AM05 run on tetragonal ordered NaAgCl1.5Br0.5 (space group P4/mmm, no. 123) finished: electron effective mass = 0.29 m_e
DFT-LDA run on tetragonal Al2GeSe (space group I-42d, no. 122) finished: formation energy = -0.34 eV/atom
HSE run on Ti2TaNbN4 (space group P3m1) (remark: doubtful: it includes the strain energy of another functional's geometry) finished: formation energy = -1.12 eV/atom
PET-OMAD-S (machine-learned potential) run on tetragonal HfTiZnIn intermetallic (space group P4mm, no. 99) finished: lowest optical phonon at the zone centre (negative if imaginary) = 95.67 cm⁻¹
GGA-PBEsol run on PtNiSi4 (space group R-3m) finished: formation energy = -0.45 eV/atom
MACE-MPA-0 (machine-learned potential) run on orthorhombic Li5AgCu4 intermetallic (space group Cmmm, no. 65), -0.75% uniaxial strain along [100] finished: lowest optical phonon at the zone centre (negative if imaginary) = 61.56 cm⁻¹
DFT-LDA run on tetragonal MoRu2Cu intermetallic (space group P4/mmm, no. 123) (remark: doubtful: it includes the strain energy of another functional's geometry) finished: formation energy = 0.17 eV/atom
r²SCAN run on CoPtCu2 (space group C2/m) finished: lattice constant a = 4.548 Å, lattice constant b = 2.626 Å, lattice constant c = 8.611 Å, density = 12.50 g/cm³, mean distance to the nearest neighbour = 2.553 Å, mean distance from Co to its 12 nearest neighbours = 2.577 Å
MACE-MPA-0 (machine-learned potential) run on Zr3InB4 (space group Pmmm) finished: shear modulus (Hill average) = 74.99 GPa, Young's modulus (Hill average) = 190.2 GPa, Poisson's ratio (Hill average) = 0.268, longitudinal speed of sound in a polycrystal = 6.013 km/s, transverse speed of sound in a polycrystal = 3.383 km/s, elastic Debye temperature = 468.6 K
PET-OMat-S (machine-learned potential) run on SrLiBi (space group P-6m2) finished: shear modulus (Hill average) = 18.49 GPa, Young's modulus (Hill average) = 45.24 GPa, elastic constant C11 = 63.04 GPa, elastic constant C12 = 13.85 GPa, elastic constant C13 = 10.54 GPa, elastic constant C33 = 51.04 GPa
r²SCAN run on orthorhombic ordered TlAuSe1.5S0.5 (space group Amm2, no. 38), +2.4% uniaxial strain along [010] finished: density of states within about 0.2 eV of the Fermi level = 0.041 states/eV per atom, energy relative to the unstrained cell = 1.262 meV/atom, uniaxial stress, positive in tension = 0.623 GPa
DD-RSH-CAM run on trigonal magnesium orthosilicate (space group P-3m1, no. 164), +1% biaxial strain in the (0001) plane finished: computed band gap = 9.08 eV [expt.: unstrained Mg2SiO4 (forsterite, Pnma): optical gap = 7.5 eV (single crystal, onset of absorption, possibly excitonic, band gap may be higher, optical transmission)]
r²SCAN run on monoclinic Ba2LaNbO6 (barium lanthanum niobium oxide) (space group C2/m, no. 12), -2% uniaxial strain along [100] finished: volume = 16.1 Å³/atom [expt.: unstrained Ba2LaNbO6 (C2/m): volume = 15.61 Å³/atom (300 K, diffraction)]
GGA-PBEsol run on HfZr5N6 (space group P4/mmm) (remark: without LO-TO splitting) finished: highest zone-center phonon = 522 cm-1
HSE06+D3(BJ) run on tetragonal Lu3BiO4Br4 (space group I4mm, no. 107) finished: bulk modulus = 46 GPa
r²SCAN run on monoclinic Ag2HgGeSe3Te (space group Cm, no. 8) (remark: without LO-TO splitting) finished: highest zone-center phonon = 260 cm-1
PBEsol+D3 run on cubic ordered Cs0.75Rb0.25Au (space group Pm-3m, no. 221) finished: formation energy = 0.20 eV/atom
HSE run on tetragonal Mg2ScCu intermetallic (space group I4/mmm, no. 139) finished: computed band gap = 0.00 eV
r2SCAN-L run on tetragonal MoNiSi2 (molybdenum nickel silicide) (space group P4/nmm, no. 129) finished: formation energy = -0.40 eV/atom
GGA-PBEsol run on tetragonal Mg3Pt2Ag intermetallic (space group P4/mmm, no. 123) finished: bulk modulus = 104 GPa
r²SCAN run on orthorhombic ordered Mg0.5Zn0.5S0.25Te0.75 (space group Pmm2, no. 25) finished: hole mass (harmonic mean over directions) = 0.505 m_e
r²SCAN run on Cr3Si-type Nb3Pt finished: volume = 17.3 Å³/atom [expt.: volume = 16.96 Å³/atom (diffraction)]
HSE run on monoclinic CsAlSe3 (cesium aluminum selenide) (space group Cc, no. 9), +1.6% biaxial strain in the (001) plane, other dimensions held finished: lowest optical phonon at the zone centre (negative if imaginary) = 18.89 cm⁻¹
HSE run on tetragonal ordered BaZr0.5Ti0.5N2 (space group P4mm, no. 99), +1.2% biaxial strain in the (001) plane finished: computed band gap = 1.95 eV
GGA-PBEsol run on monoclinic hafnia (space group P21/c, no. 14) finished: static dielectric constant = 18.2 [expt.: static permittivity = 18 (monoclinic, 298 K, approximate)]
WC run on tetragonal Li3AgBr4 (lithium silver bromide) (space group I-42m, no. 121) finished: computed band gap = 3.18 eV
r2SCAN+D3(BJ)+SOC run on NaHg2GaS4 (space group I-42m) finished: formation energy = -0.74 eV/atom
DFT-LDA run on monoclinic PdTeSe (space group P21/c, no. 14), +1.6% uniaxial strain along [010], other dimensions held finished: computed band gap = 0.00 eV
r²SCAN run on tetragonal ordered Ca0.5Sr1.5Zn (space group P4mm, no. 99), on the lattice of BaSr3Zn2 finished: resistivity at 300 K = 29.6 μΩ cm
r²SCAN run on PbTi2SnO6 (space group Amm2), +2.4% biaxial strain in the (001) plane (remark: without LO-TO splitting) finished: highest zone-center phonon = 838 cm-1
PET-OMat-S (machine-learned potential) run on rhombohedral ordered AlP0.5As0.5 (space group R-3m, no. 166), +0.8% biaxial strain in the (0001) plane finished: lowest optical phonon at the zone centre (negative if imaginary) = 67.22 cm⁻¹
GGA-PBEsol run on rhombohedral Sr2AgO2Cl (space group R-3m, no. 166) finished: electron effective mass = 0.62 m_e